Simulation summary

formula, space group, system, functional, volume [Å^3/atom], lab value
Hf2ZrTi2N5, I4/mmm, -, PET-OMat-S (machine-learned potential), 11.1, -
CuLiO2, #12, under 2.5 GPa pressure, PBEsol, 9.0, -
InCuO, Cmme, -, r²SCAN, 17.8, -
Pd2Ni2PtSi3, Pm, -, PBE, 14.0, -
Pt6FeMn, #139, -, PBEsol, 14.4, -
alpha-trimagnesium dibismuthide, -, -, AM05, 27.7, -
ordered Ta0.5Nb0.5O2, #47, under 3 GPa pressure, r²SCAN, 11.7, -
Cu3SSe2, #156, -, PBE, 19.2, -
Sn2SiGe3, #156, "biaxial ε∥ = -1.5%, (0001) plane", r²SCAN, 25.6, -
AlB5N3P3, P3m1, -, rev-vdW-DF2, 9.7, -
ordered In0.5Ga0.5AlO3, #146, "biaxial ε∥ = -1.2%, (0001) plane", MACE-MPA-0 (machine-learned potential), 9.8, -
Sc2YN3, #139, "biaxial ε∥ = +2.4%, (001) plane", LAK, 13.4, -
RbTe2Se6, #166, under 3 GPa pressure, rev-vdW-DF2, 31.9, -
IrCo3, #25, "biaxial ε∥ = +2%, (001) plane", SevenNet-0 (machine-learned potential), 11.9, -
CrZrHfN3, #156, -, PBEsol, 10.5, -
Zn3SeTe2, #119, ordered I-4m2 structure, Stillinger-Weber (force field), 26.5, -
HfKPBr2, #187, -, PBE, 31.7, -
ordered Cd0.25Zn0.75Se0.5Te0.5, #115, -, PBE, 28.0, -
Zr2HfN3, #71, "biaxial ε∥ = +2%, (100) plane", PBEsol, 12.0, -
Mn2CuAgSb2, #115, "biaxial ε∥ = +0.75%, (001) plane", PBEsol, 17.7, -
2H-molybdenum(IV) telluride, #194, -, rev-vdW-DF2, 25.6, volume 24.96 Å³/atom (diffraction)
Sn2Ir, #225, under 2 GPa pressure, PBE, 22.1, Sn2Ir (Fm-3m) at ambient pressure: volume 21.22 Å³/atom (diffraction)
double perovskite RuLa2LiO6, -, "biaxial ε∥ = -1.5%, (010) plane", PBE, 12.5, unstrained RuLa2LiO6 (P21/c): volume 12.20 Å³/atom (diffraction)
Fe4Co, R-3m, -3.6% biaxial strain in the (0001) plane, PET-MAD-S 1.6 (machine-learned potential), 9.3, -
rock salt calcium monoselenide, #225, -, PBE+D3(BJ), 25.4, -
HfTiO4, C2/m, -, PBE, 13.0, -
lutetium sesquioxide, #160, -, PBEsol+D3(BJ), 13.8, Lu2O3 (I213): volume 13.94 Å³/atom (diffraction)
HoNi9Si4, I4/mcm, -, PBE, 12.2, -
ordered Sn0.2Ge0.4Si0.4, #8, -, MACE-MPA-0 (machine-learned potential), 24.1, -
SnCdSe2, #187, under 3 GPa pressure, rVV10, 31.0, -
In3PSb2, #119, -, MACE-MPA-0 (machine-learned potential), 32.6, -
B2 MgAu, -, -, PBEsol, 17.3, volume 17.31 Å³/atom (diffraction)